Calculated properties

crystal & symmetry & system & method & remark & result & experiment \\
\hline
Al$_3$B$_5$Sb$_8$ & Imm2, orthorhombic & - & DFT (LDA) & - & enthalpy of formation 0.6 eV/atom & - \\
ε-molybdenum(VI) oxide & - & +0.5% uniaxial strain along [010] & HSE06@PBE & - & computed bandgap energy 3.3 eV & unstrained MoO3 (Pnma): optical gap 3.1 eV (commercial sample, approximate, optical absorption edge) \\
WMo$_3$S$_4$Se$_4$ & Pm, monoclinic & -1% biaxial strain in the (001) plane & GFN1-xTB (tight binding) & doubtful: it relaxed to a cell whose proportions differ from the given one's by over 8% & m$_h$* (harmonic average over directions) 1.024 mₑ; strain energy per atom 2.064 meV/atom; average in-plane stress (σ$_{xx}$ + σ$_{yy}$)/2 (tensile > 0) -1.844 GPa & - \\
copper silver selenide & Cmcm, orthorhombic & - & PBEsol+U & - & bulk elastic modulus 44 GPa & - \\
NiCo$_2$Sn$_2$ & P3m1, trigonal & - & MACE-MPA-0 (machine-learned potential) & - & single-crystal elastic constant C44 47.38 GPa & - \\
cubic CsO$_4$Cl & - & +3.6% biaxial strain in the (111) plane & HSE06@PBE & - & computed bandgap energy 7.1 eV & - \\
CdHgSTe & P3m1, trigonal & - & DFT-PBE & - & cell volume per atom 31 A^3/atom & - \\
La$_2$ScV & Pmm2, orthorhombic & - & PBE+rVV10L & - & magnetization M 0.6 μ_B/atom & - \\
CoAl$_2$ & Cmmm, orthorhombic & - & DFT-r2SCAN & - & enthalpy of formation -0.3 eV/atom & - \\
Sc$_3$TiAl$_2$O$_9$ & P4/mmm, tetragonal & - & DFT-PBEsol & doubtful & near-Fermi-level density of states (DOS, window half-width ≈ 0.4 eV) 0.217 states/eV per atom & - \\
niobium(V) oxide & P2/m, monoclinic & - & DFT-PBE & - & enthalpy of formation -2.6 eV/atom & formation enthalpy -1902 kJ/mol (α, 298 K) \\
rutile TiO2 & P42/mnm & - & DFT-PBE & - & average electronic part of the relative permittivity 7.783; static refractive index n(0) averaged over directions 2.790 & electronic permittivity 7.37 (rutile, weighted mean over directions), refractive index 2.9 (rutile, larger of the two principal indices) \\
NbSSe & P$\bar{6}$m2, hexagonal & - & PBE+D3(BJ) & - & mass density 5.669 g/cc; average nearest-neighbor distance ⟨d$_{NN}$⟩ 2.531 Å; lattice parameter a 3.360 Å; c-axis lattice parameter 12.22 Å; mean distance between the niobium site and the 6 closest atoms 2.531 Å & - \\
CuAl2-type Ta$_2$Ni & I4/mcm, tetragonal & - & DFT-PBE & - & lattice parameter a 6.231 Å; c-axis lattice parameter 4.863 Å; mass density 14.79 g/cc; average nearest-neighbor distance ⟨d$_{NN}$⟩ 2.572 Å & a = 6.216, c = 4.872 Å (diffraction) \\
platinum dioxide & - & atomically thin sheet & revPBE & - & computed bandgap energy 1.7 eV & - \\
HfVO$_4$ & P2$_1$/c, monoclinic & - & DFT-r2SCAN & doubtful: it includes the strain energy of another functional's geometry & enthalpy of formation -3.2 eV/atom & - \\
Ag3In3SnSb & Pm & +1.2% biaxial strain in the (010) plane & DFT-r2SCAN & - & strain energy per atom 1.077 meV/atom; average in-plane stress (σ$_{xx}$ + σ$_{yy}$)/2 (tensile > 0) 0.369 GPa & - \\
Ga2AlP3 & P3m1 & - & DFT-PBE & - & cell volume per atom 21 A^3/atom & - \\
PtCu$_2$NiSi$_4$ & Pm, monoclinic & - & PET-OMat-S (machine-learned potential) & - & cell volume per atom 14 A^3/atom & - \\
Cs$_2$ZrCl$_3$I$_3$ & R3m, rhombohedral & - & rSCAN & - & computed lowest direct band-gap energy E$_{dir}$ 2.393 eV & - \\
Ga3AlN2P2 & Cm & +2.25% shear strain between [010] and [100] & SCAN & - & near-Fermi-level density of states (DOS, window half-width ≈ 0.2 eV) 0.065 states/eV per atom & - \\
Pb$_2$GaBiO$_6$ & P4/mmm, tetragonal & - & DFT-PBEsol & - & enthalpy of formation -1.2 eV/atom & - \\
lead metagermanate & R32, rhombohedral & - & PBE+D3 & - & electron effective mass 0.56 mₑ & - \\
TiPS3 & - & sheet & DFT-PBEsol & doubtful & magnetization M 0.1 μ_B/atom & - \\